| formula | symmetry | system | method | remark | result | lab value |
|---|---|---|---|---|---|---|
| Nb3NiSi2 | P21/m | - | DFT-r2SCAN | - | density 7.29 g/cm³; energy above competing phases 21 meV/atom; cohesive energy 6.24 eV/atom; states at Fermi level 0.37 per eV per atom | - |
| BaMoS3 | Pm | - | DFT-r2SCAN | - | net magnetic moment 0.00 μB/atom | - |
| Mn2CuTlCs2Te4 | No. 134 | - | DFT-HSE06 | - | theoretical band gap 0.81 eV | - |
| Na3BP2O8 | C2/c | - | an optimally tuned hybrid (PBE-based) | - | theoretical excess of the least direct gap over the band gap, by the optimally tuned hybrid 0.00 eV; tuned share of exact exchange at short range 38.6 %; spread of the Wannier function that it's tuned on 0.83 Å² | - |
| ZnFeP2 | No. 194 | - | DFT-r2SCAN | - | shear modulus 42 GPa; Young's modulus 109 GPa | - |
| WGa3N5 | No. 7 | - | DFT-r2SCAN | - | theoretical least direct gap 1.98 eV | - |
| Co3Se4 | No. 162 | (2-1-11) face | DFT-r2SCAN | - | work function 5.30 eV | - |
| Y3O3TeCl | No. 160 | - | DFT-r2SCAN | - | theoretical least direct gap 1.23 eV; theoretical band gap with spin-orbit coupling 0.82 eV | - |
| CaSc5Ni3P3S3 | Cmc21 | - | DFT-r2SCAN | - | volume 16.6 Å³/atom | - |
| Zr3DyN2 | No. 166 | - | DFT-r2SCAN | - | density 7.56 g/cm³; energy above competing phases 123 meV/atom; states at Fermi level 0.81 per eV per atom | - |
| Sc5C3As | No. 12 | - | DFT-r2SCAN | the magnetic order is undecided | largest atomic moment 0.15 μB; magnetisation 0.00 T; size of the spin polarisation at Fermi level 0.00 %; lead of parallel spins over the best other order -4 meV per magnetic atom | - |
| γ-CuI | - | - | r2SCAN+rVV10 | - | formation energy -0.17 eV/atom | formation enthalpy -67.8 kJ/mol (marshite, 298 K) |
| GaPd4Ni3 | No. 229 | (211) face, spin polarisation off | DFT-PBEsol | - | surface energy 1.98 J/m2 | - |
| Zn2Fe5V3 | No. 139 | - | DFT-r2SCAN | - | formation energy 0.12 eV/atom | - |
| Sr2Pb | Pnma | - | DFT-r2SCAN | - | volume 39.1 Å³/atom | volume 38.47 Å³/atom (diffraction) |
| PdRh3Fe4 | No. 123 | (111) face | DFT-r2SCAN | - | work function 4.50 eV | - |